In experiments on Ca3Cr2Si3O12 (Ia-3d), the shear modulus is 92 GPa (uvarovite, garnet, single crystal, 298 K), the C11 is 304 GPa (uvarovite, garnet, single crystal, 298 K) and the C12 is 91 GPa (uvarovite, garnet, single crystal, 298 K). We ran rVV10 on uvarovite (Ca3Cr2Si3O12) and found that its isotropic modulus of rigidity is 86.9 GPa, its polycrystalline elastic modulus E is 219 GPa, its orientation-averaged Poisson's ratio is 0.258, its single-crystal elastic constant C11 is 286 GPa, its single-crystal elastic constant C12 is 82.7 GPa and its single-crystal elastic constant C13 is 82.7 GPa.

When TiTe2 (P-3m1) is measured, the band gap is 0 eV (metallic, no gap). When 1T-TiTe2 (P-3m1) (on the r2SCAN+rVV10 structure) is calculated with HISS, the theoretical VBM–CBM gap is 0.00 eV.

We ran r2SCAN+rVV10 on Na2Ti2As2O (I4/mmm) (remark: in its own antiferromagnetic order) and found that its magnetic moment per atom is 0.00 μB per atom.

Measurements on HgGa2S4 (I-4) find a = 5.507, c = 10.23 Å (defect chalcopyrite, 298 K). When defect chalcopyrite HgGa2S4 (#82) is calculated with BLYP, the a is 5.791 Å and the cell parameter along the c axis is 10.627 Å.

As measured, Lu5Ge3 (P63/mcm) has a = 8.24, c = 6.17 Å (hexagonal). When Lu5Ge3 (P63/mcm) is calculated with BLYP, the a is 8.372 Å and the cell parameter along the c axis is 6.344 Å.

Experiment gives HfC (Fm-3m) a C44 of 180 GPa (B1 NaCl, 298 K). We ran revTPSS on rock-salt HfC (Fm-3m) and found that its single-crystal elastic constant C33 is 545 GPa, its single-crystal elastic constant C44 is 172 GPa and its single-crystal elastic constant C66 is 172 GPa.

We ran PBE0 on orthorhombic Ag8SiS6 and found that its heat of formation is -0.32 eV atom⁻¹.

In experiments on AgBr (Fm-3m), the zone-centre TO phonon is 76 cm⁻¹ (infrared absorption). When rock-salt AgBr (#225) is calculated with optB88-vdW, the Γ-point TO mode frequency is 83.4 cm^-1.